First-principles data

PET-MAD-S 1.6+D3(BJ) (machine-learned potential) run on Li3PTeSe3 (space group Cm), (100) in-plane biaxial strain of +0.75% finished: volume = 24 Å³ per atom
PBEsol+U run on SrMoF6 (space group P312) finished: volume = 17 Å³ per atom
r2SCAN+rVV10 run on CdZn5Te6 (space group R3m) finished: volume = 29 Å³ per atom
HISS run on SbSO (space group I4/mmm), +1% strain applied along the [110] axis finished: volume = 17 Å³ per atom
PBEsol+D3(BJ) run on Mg2NaAlTe4 (space group I-42m) (remark: doubtful: it relaxed to a cell whose proportions differ from the given one's by over 8%) finished: volume = 32 Å³ per atom
r2SCAN run on La2O2ClI (space group P4mm) finished: volume = 23 Å³ per atom
PBEsol run on SnSi5 (space group C2/m) finished: volume = 22 Å³ per atom
HSE06 run on beta-MoNi4 finished: volume = 11 Å³ per atom; vs measured: volume 11.66 Å³/atom (diffraction)
PBEsol run on Y2Zn2Al4SiGe (space group Amm2) finished: volume = 18 Å³ per atom
AM05 run on SnZrCl6 (space group R-3) finished: volume = 29 Å³ per atom
PBEsol run on CaCd2Sb2 (space group P-3m1), at p = 4 GPa finished: volume = 26 Å³ per atom; vs measured: CaCd2Sb2 (P-3m1) at ambient pressure: volume 28.44 Å³/atom (diffraction)
CHGNet 0.3.0 (machine-learned potential) run on foordite (tin niobate), (001) in-plane biaxial strain of -1.5% finished: volume = 14 Å³ per atom; vs measured: unstrained SnNb2O6 (C2/c): volume 12.87 Å³/atom (diffraction)